First-principles data

r2SCAN gives Ba₄AsCl₅ (Immm, #71) a lowest ω_opt(Γ) (< 0 if imaginary) of 42.04 cm^-1, a mean electronic dielectric constant ε∞ of 3.523 and a static refractive index n(0) averaged over directions of 1.877.

PBEsol predicts that anatase HfO2 (I41/amd) (at 12 GPa) has a lowest ω_opt(Γ) (< 0 if imaginary) of 107.6 cm^-1.

HSE06 gives AgIrMo₅Ti (Pmm2, #25) (remark: doubtful: it includes the strain energy of another functional's geometry) a heat of formation of 0.10 eV per atom.

r2SCAN gives Zn₅Cd₂O₇ (R3m, #160) (remark: without LO-TO splitting) a highest-frequency Γ mode without LO–TO splitting of 590 cm^-1.

HSE06 gives TaMo2Si2C5 (P3m1) a C44 of 51.61 GPa, a Hill-averaged Poisson ratio of 0.336, a vL (polycrystal) of 7.155 km/s, a polycrystalline shear wave velocity of 3.552 km/s and a θD from the mean sound velocity of 519.6 K.

r2SCAN predicts that AlGaHgS₃Se (P1, #1) (under biaxial strain of -3% in the (010) plane, other dimensions fixed) (remark: without LO-TO splitting) has a highest-frequency Γ mode without LO–TO splitting of 462 cm^-1.

PET-MAD-S 1.6 (machine-learned potential) gives Al₃MgCa₂ (R3̄m, #166) a compression modulus of 45 GPa.

PBEsol predicts that Zn₂Ag₂Ca₃P₄ (P3̄m1, #164) (remark: without LO-TO splitting) has a highest-frequency Γ mode without LO–TO splitting of 311 cm^-1.

PBEsol predicts that AuNaO₂ (Cmcm, #63) has a volume per atom of 14.9 Å³/atom.

PBEsol predicts that Al₄InPAs₄ (R3m, #160) (uniaxial strain ∥ [0001]: -1.5%) (remark: without LO-TO splitting) has a highest-frequency Γ mode without LO–TO splitting of 434 cm^-1.

PBEsol predicts that Au₃Cr (Pm3̄m, #221) has a DOS near EF (about ±0.2 eV) of 0.489 states/eV per atom, a ⟨vF⟩ of 4.802 10⁵ m/s, a spin polarization ratio near the Fermi energy of 4.14 %, a Hill shear modulus of 25.47 GPa, a Young's modulus E in the Hill approximation of 72.49 GPa and a C11 of 175.8 GPa.

PBEsol gives PdPb2 (I4/mcm) (remark: without LO-TO splitting) a highest-frequency Γ mode without LO–TO splitting of 150 cm^-1.

LDA predicts that CuAu₇ (Fm3̄m, #225) has a DOS near EF (about ±0.2 eV) of 0.300 states/eV per atom.

r2SCAN predicts that KLiSnS2 (C2/m) (at 4 GPa) (remark: without LO-TO splitting) has a highest-frequency Γ mode without LO–TO splitting of 504 cm^-1.

TM gives SnRh₂Cr (I4/mmm, #139) (uniaxial strain ∥ [110]: +1%) a DOS near EF (about ±0.4 eV) of 0.543 states/eV per atom and a max. atomic spin moment ms of 2.876 μB.

r2SCAN-L gives ZnPb₂Se₂Te (P3̄m1, #164) (same cell size and shape as Pb₂CdSe₂Te) a calculated band-gap energy of 0.32 eV.

PBEsol predicts that RbGeSbBr6 (P312) (+2% uniaxial strain along [0001], other dimensions held) has a lowest ω_opt(Γ) (< 0 if imaginary) of 13.45 cm^-1, a mean electronic dielectric constant ε∞ of 4.000 and a static refractive index n(0) averaged over directions of 2.000.

PBEsol gives In₄ScN₅ (I4/m, #87) a volume per atom of 12.3 Å³/atom.

In the lab, KN3 (I4/mcm) shows a highest zone-centre phonon of 2002 cm⁻¹ (infrared). PET-MAD-S 1.6 (machine-learned potential) gives KN₃ (P4/mmm, #123) (remark: without LO-TO splitting) a highest-frequency Γ mode without LO–TO splitting of 2173 cm^-1.

PBEsol gives InAl3BAs5 (R3m) a volume per atom of 22.0 Å³/atom.

BLYP gives AuPt₅ (Cmmm, #65) a heat of formation of 0.04 eV per atom.

HSE06 predicts that K2MgCdP2 (P-4m2) (on the lattice of K2MgCdAs2) has a calculated minimum direct band gap of 1.540 eV.

r2SCAN gives BaAgAsO4 (Cmcm) a ρ of 5.414 g/cc, an avg. NN distance rNN of 1.921 angstrom, a cell length a of 6.500 angstrom, a b of 9.978 angstrom, a lattice parameter c of 7.266 angstrom and a mean bond length between the Ba site and its 6 nearest neighbours of 2.648 angstrom.

LDA gives Cu₂TiMg (P4/mmm, #123) a net spin moment of 0.00 μB/atom.